Computed values

WC gives rock-salt cadmium(II) oxide (at 12 GPa) (remark: doubtful) a density of states N(E) averaged over approximately EF ± 0.2 eV of 0.034 states/eV per atom. vdW-DF2 predicts that lithium scandium tetrafluoride (R-3m, #166) (+1.5% shear strain between [0001] and [1-100]) has an E(ε) − E(0) of 0.294 meV atom⁻¹ and a shear stress component of 0.571 GPa. PBE gives Sc4In3N7 (R-3m) (-1% biaxial strain in the (0001) plane) an E(ε) − E(0) of 3.449 meV atom⁻¹ and a mean in-plane stress σ∥ (positive = tensile) of -4.401 GPa. rev-vdW-DF2 predicts that Ge1 P1 Se3 (C2/m, #12) has a ρ_calc of 4.439 g/cc, an avg. NN distance rNN of 2.352 angstrom, a unit cell dimension a of 6.593 angstrom, a unit-cell parameter b of 11.46 angstrom, a cell length c of 7.064 angstrom and a conventional-cell β of 107.2 degrees. Measurements on Ge1 P1 Se3 (amorphous) find a density of 3.9 g/cm³ (glass). SevenNet-0+D3(BJ) (machine-learned potential) predicts that Mo1 Se2 Te2 W1 (P-6m2, #187) (-0.75% biaxial strain in the (0001) plane) has an E(ε) − E(0) of 1.430 meV atom⁻¹ and a mean in-plane stress σ∥ (positive = tensile) of -1.385 GPa. LDA gives Ag4 Cl1 N1 (P-6m2, #187) a density of states N(E) averaged over approximately EF ± 0.2 eV of 0.237 states/eV per atom. PBE predicts that ReO3-type tungsten(VI) oxide (+1.5% biaxial strain in the (110) plane) has a cell volume per atom of 14 A^3/atom. When unstrained WO3 (P21/c) is measured, the volume is 13.24 Å³/atom (diffraction). AM05 gives Cd2 Se1 Te1 (P-4m2, #115) (remark: doubtful: it includes the strain energy of another functional's geometry) a relative energy vs. the R3m polymorph of -3.36 meV atom⁻¹. HSE06@PBE predicts that Ca1 S1 Se1 Zn1 (P3m1, #156) has a calculated bandgap energy of 2.9 eV. vdW-DF-C09 gives Mn2 Ni3 Pt3 (P4mm, #99) (+3% uniaxial strain along [100]) a density of states N(E) averaged over approximately EF ± 0.2 eV of 1.044 states/eV per atom, a spin polarisation of the electronic states near the Fermi level of 14.53 % and a maximum local spin moment of 3.567 Bohr magnetons. PBEsol gives scandium aluminate (R3c, #161) (-3.6% uniaxial strain along [0001], other dimensions held) a softest optical mode frequency at q = 0 (negative if unstable) of 238.2 1/cm, a one-third of the trace of the high-frequency dielectric tensor of 4.308, a directionally averaged long-wavelength refractive index of 2.076 and a birefringence (ne − no) of -0.084. PBE gives spinel cadmium indate (Fd-3m, #227) a unit cell dimension a of 9.332 angstrom, a ρ_calc of 6.638 g/cc and an avg. NN distance rNN of 2.219 angstrom. In the lab, it shows a = 9.167 Å (spinel) and a density of 6.92 g/cm³ (spinel, powder).